Relaxed structures from a DFT study of Si on O's site in BaTiO3 (R3m)

They can include metastable forms and reference structures, such as a clean host or a free molecule. Learned potentials proposed many of the starting structures, and made any amorphous part.

A periodic cell (Ba12O35SiTi12, charge +5, atomic moments summing to 0.8 μB), relaxed in r2SCAN with forces of up to 0.15 eV/Å left:
60
Lattice="-5.6797 6.5584 -4.6628 2.8399 8.198 4.6628 5.6797 6.5584 -4.6628" pbc="T T T"
Ba 0.049 9.863 -6.965
O -1.352 12.3 -6.972
O -2.755 9.725 -6.911
O 2.814 9.805 -6.906
O 1.431 12.299 -6.908
O 0.085 14.748 -6.906
Ti 0.102 13.209 -5.853
Ba -5.6 6.602 -4.661
Ba -2.75 11.483 -4.706
Ba 2.854 11.494 -4.67
O 1.467 18.829 -4.697
O -2.843 6.519 -4.569
O 2.932 6.509 -4.611
O -1.413 8.929 -4.64
O -4.201 9.021 -4.575
O 1.404 8.983 -4.615
O 4.268 9.048 -4.591
O -0.008 11.394 -4.595
O -1.385 13.949 -4.629
O 1.456 13.878 -4.565
O 2.818 16.361 -4.601
O 4.224 13.924 -4.54
Ba 0.147 16.291 -4.467
Ti 5.699 9.762 -3.769
Ti 0.009 9.769 -3.673
Ti 2.894 14.824 -3.578
Ti 3.067 5.042 -3.515
Ti -2.794 5.093 -3.369
Ba 6.004 13.43 -2.516
Ba 0.009 13.126 -2.355
O -1.425 5.71 -2.261
O 1.474 5.722 -2.332
O -0.019 8.1 -2.289
Ba -2.756 8.197 -2.305
Ba 2.882 8.161 -2.342
O 1.224 10.51 -2.339
O -1.651 10.647 -2.269
O -2.79 13.123 -2.317
O -1.404 15.538 -2.335
O 4.286 15.53 -2.282
O 5.217 10.83 -2.157
O 1.47 15.453 -2.225
O 3.084 12.682 -2.141
Si 4.196 11.762 -1.404
Ti 5.706 16.451 -1.282
Ti 0.172 6.567 -1.242
Ti 0.144 16.404 -1.18
Ti -2.624 11.643 -1.031
Ti 2.073 11.163 -0.933
O 1.458 7.366 -0.054
O 0.089 4.85 0.025
Ba -0.17 9.695 0.045
O 2.812 9.776 0.02
Ba 2.916 14.718 0.017
O -1.374 12.293 0.051
O 4.468 12.268 0.067
O 1.319 12.336 0.176
Ti 3.033 8.181 1.183
Ba 2.939 11.492 2.314
O 1.456 9.127 2.378

A periodic cell (Ba12O35SiTi12, charge +4), relaxed in r2SCAN with forces of up to 0.12 eV/Å left:
60
Lattice="-5.6797 6.5584 -4.6628 2.8399 8.198 4.6628 5.6797 6.5584 -4.6628" pbc="T T T"
O 1.424 12.272 -7.095
O -1.396 12.301 -6.97
O -2.824 9.789 -6.946
O 1.414 17.23 -6.895
Ti -0.079 13.22 -5.839
Ba 2.776 11.497 -5.051
O 1.43 13.946 -4.774
O 1.439 8.945 -4.722
O -1.379 8.978 -4.671
O 0.006 11.409 -4.724
Ba -2.793 11.469 -4.694
O -1.357 13.872 -4.659
O 2.861 16.365 -4.686
O 2.923 6.621 -4.601
Ba 0.059 16.37 -4.631
O 1.429 18.885 -4.6
Ti 0 9.82 -3.719
Ti 2.868 14.698 -3.747
Ti -2.892 5.062 -3.568
Ti 3.015 4.98 -3.507
Ti 5.936 9.922 -3.369
O 4.105 10.485 -2.805
O 2.837 12.954 -2.661
O 1.45 10.626 -2.578
O -1.381 5.707 -2.366
Ba -2.766 8.197 -2.411
O 5.597 8.217 -2.35
Ba 0.023 13.093 -2.385
O 4.227 15.448 -2.381
O 1.411 15.534 -2.354
Ba 2.846 18.021 -2.403
O 1.421 5.73 -2.267
O 0.035 8.131 -2.323
Ba 2.787 8.138 -2.277
O -1.419 10.652 -2.325
O -2.806 13.056 -2.289
Ba 5.691 13.07 -2.345
Si 2.851 11.376 -2.237
O -1.385 15.547 -2.247
O 5.77 17.839 -2.232
Ba 0.004 3.228 -1.904
Ti 0.045 6.532 -1.301
Ti 5.469 16.235 -1.347
Ti 0.064 16.355 -1.344
Ti -2.663 11.461 -1.173
O -1.431 7.394 -0.06
Ba 0.019 9.777 -0.085
Ti 2.888 11.459 0.016
O -1.401 12.254 -0.007
Ba -2.793 14.725 0.017
O 0.033 14.716 0.004
Ba 2.836 14.76 -0.031
O 1.351 2.442 0.113
O 0.03 4.857 0.058
O 1.459 7.364 0.092
O 1.313 12.3 0.075
O 4.4 12.401 0.113
O 2.914 9.676 0.179
Ti 2.742 8.077 1.285
O 1.444 8.934 2.429

A periodic cell (Ba12O35SiTi12), relaxed in r2SCAN with forces of up to 0.12 eV/Å left:
60
Lattice="-5.6797 6.5584 -4.6628 2.8399 8.198 4.6628 5.6797 6.5584 -4.6628" pbc="T T T"
Ba 0.01 9.839 -6.957
O -2.802 9.832 -6.876
O 2.792 9.829 -6.912
O -1.385 12.383 -6.907
O 1.347 12.444 -6.931
Ti -2.771 8.211 -5.797
Ti -0.046 12.998 -5.706
O 4.347 9.008 -4.78
Ba 0.007 6.57 -4.652
Ba 2.792 11.466 -4.666
Ba 2.823 21.271 -4.664
O -2.808 6.512 -4.58
O 2.854 6.541 -4.592
O -4.114 8.9 -4.59
O -1.388 9.004 -4.617
O 1.431 9.02 -4.592
Ba -2.8 11.485 -4.647
O -0.007 11.511 -4.638
O 4.247 13.925 -4.59
O -1.411 13.952 -4.581
O 1.427 13.958 -4.587
O 2.861 16.35 -4.564
Ba 0.125 16.37 -4.361
Ti 2.868 14.745 -3.529
Ti 0.024 9.775 -3.388
O 1.374 5.766 -2.258
Ba 2.693 8.06 -2.323
Ba -2.861 8.217 -2.283
O -0.056 8.204 -2.279
O 1.303 10.641 -2.278
O -4.138 10.712 -2.322
O -1.432 10.673 -2.277
O 2.898 12.998 -2.268
Ba -0.019 13.116 -2.273
Ba 5.732 13.162 -2.338
O 4.279 15.555 -2.264
O -1.428 5.757 -2.247
O 5.308 8.792 -2.199
O -2.816 13.125 -2.233
O 1.48 15.517 -2.228
O -1.378 15.584 -2.24
Si 4.472 10.328 -2.126
Ti -2.868 11.48 -1.252
Ti -0.043 6.499 -1.213
Ti 5.661 16.407 -1.235
Ti 2.741 11.524 -1.089
O 0.051 4.941 -0.067
Ba -0.031 9.833 0.035
O 1.459 7.392 0.08
O 2.8 9.814 0.123
O -1.407 12.324 0.104
O 1.346 12.287 0.124
O 7.069 12.297 0.078
O 4.246 12.378 0.176
Ti 0.084 3.265 0.751
Ti 2.835 8.217 1.128
Ti -0.047 13.143 1.125
Ti 5.66 13.115 1.101
Ba 2.844 11.457 2.259
O 1.383 9.022 2.388
